Simulation summary

Calculations on Mg₄FeSTe₄ (I4̄) with rVV10+SOC yield an electronic DOS in a window of about ±0.2 eV centered on the Fermi energy of 0.498 states/eV per atom, a maximum spin magnetic moment on a single atom of 3.194 μ_B and a maximum magnitude of the site-projected orbital moment of 0.138 μ_B. Calculations on Sn₂Si₅C₄Ge₃ (R3m) (at 0.5 GPa) with r2SCAN+rVV10 yield a calculated E_gap of 0.0 eV. With r2SCAN meta-GGA, we obtain for Hg2Zn5S7 (I-4m2) (-2% biaxial strain in the (001) plane) an effective mass of electrons of 0.19 m_0. Calculations on Y₂SeO₆ (I4̄2m) with DFT (PBEsol) yield a cell volume per atom of 13 Å3/atom. With PBEsol+DMFT, we obtain for Tl₂MnSiS₄ (I4̄2m) (on the lattice of Tl2MnSiSe4) a largest screened d-shell local moment in the paramagnetic phase of 4.817 μ_B and a max. instantaneous d moment of 4.836 μ_B. Calculations on C₁₀H₆F₆N₂O₂ (P1̄) (at 6 GPa) with DFT-LDA yield an effective mass of electrons of 1.64 m_0. With DFT (PBEsol), we obtain for RhCu₇ (Fm3̄m) (+2% biaxial strain in the (001) plane) an electronic DOS in a window of about ±0.2 eV centered on the Fermi energy of 0.445 states/eV per atom, an energy relative to the unstrained structure of 3.425 meV/atom and a mean in-plane stress (negative in compression) of 2.370 GPa. With HSE06+D3(BJ), we obtain for C13H6F4O4Te (P212121) (remark: without LO-TO splitting) an ω_max(Γ) of 3276 cm^-1. Calculations on MgNi2Al (P63/mmc) with vdW-DF-cx (remark: without LO-TO splitting) yield an ω_max(Γ) of 358 cm^-1. With Stillinger-Weber (force field), we obtain for Cd7ZnSeTe7 (R3m) (+2% biaxial strain in the (0001) plane) an energy relative to the unstrained structure of 6.903 meV/atom and a mean in-plane stress (negative in compression) of 1.675 GPa. Calculations on L12 VRh₃ (+0.8% biaxial strain in the (001) plane) with DFT (PBEsol) (remark: doubtful: the average over energy may be far from the value at the Fermi level itself, and can even change the other way) yield an electronic DOS in a window of about ±0.2 eV centered on the Fermi energy of 0.599 states/eV per atom. With PET-MAD-S 1.6 (machine-learned potential), we obtain for Hf3Sn (Cmcm) a compression modulus of 108 GPa. With OFR2, we obtain for Fe₅Pt₄Co (P4/mmm) a calculated E_gap of 0.0 eV. As measured, unstrained W (Pm-3n) has a volume of 16.42 Å³/atom (diffraction). Calculations on W (Pm-3n) (+1% uniaxial strain along [111]) with EAM (force field) yield a cell volume per atom of 15 Å3/atom. With MACE-MPA-0 (machine-learned potential), we obtain for Co₂Ag₃Cu₃ (Amm2) (remark: without LO-TO splitting) an ω_max(Γ) of 211 cm^-1. Calculations on Ba₅Al₆ (P6̄m2) with DFT (PBEsol) yield a c33 of 60.74 GPa, a c44 of 12.78 GPa, a polycrystalline Poisson's ratio ν (Hill average) of 0.250, a polycrystalline longitudinal sound velocity of 3.627 km s⁻¹, a S-wave velocity of the polycrystalline material of 2.095 km s⁻¹ and a θD from elastic constants of 220.6 K. With HSE06 hybrid DFT, we obtain for MnIrCoGe (F4̄3m) an electronic DOS in a window of about ±0.2 eV centered on the Fermi energy of 0.242 states/eV per atom, a spin polarization near the Fermi level of 41.07 %, a GH of 75.39 GPa, a modulus of elasticity (Hill average) of 198.6 GPa, a c11 of 240.7 GPa and a c12 of 150.6 GPa. With DFT (PBEsol), we obtain for Mg₃Nb₆O₁₁ (P3̄m1) (-0.75% biaxial strain in the (0001) plane) an energy relative to the unstrained structure of 1.693 meV/atom and a mean in-plane stress (negative in compression) of -2.811 GPa. Calculations on BiAuF6 (Fm-3m) with r2SCAN meta-GGA yield an E_form of -1.7 eV atom⁻¹. With DFT (PBEsol), we obtain for MnRuPtGa (R3m) a theoretical density of 12.78 g/cm^3, a mean nearest-neighbour distance of 2.600 angstrom, an a-axis length of 4.256 angstrom, a unit cell dimension c of 10.46 angstrom and a ⟨dNN⟩ (Pt site, 8-fold coordination) of 2.609 angstrom. With r2SCAN meta-GGA, we obtain for Nb₅Ru (Cmmm) (+1.5% shear strain between [001] and [100]) an electronic DOS in a window of about ±0.2 eV centered on the Fermi energy of 0.740 states/eV per atom, an energy relative to the unstrained structure of 0.593 meV/atom and a shear stress τ of 0.659 GPa. Calculations on RbHgNO₃Cl₂ (P6₃/mmc) (on the lattice of CsHgNO3Cl2) with DFT (PBEsol) yield an effective mass of electrons of 1.01 m_0. Calculations on RbCdCl₂Br (P4/mmm) (+2% uniaxial strain along [001], other dimensions held) with HSE06+BSE yield a n(589 nm) with excitonic effects of 2.038. With SevenNet-0 (machine-learned potential), we obtain for CsAg₂Br₃ (Cmcm) a compression modulus of 9 GPa.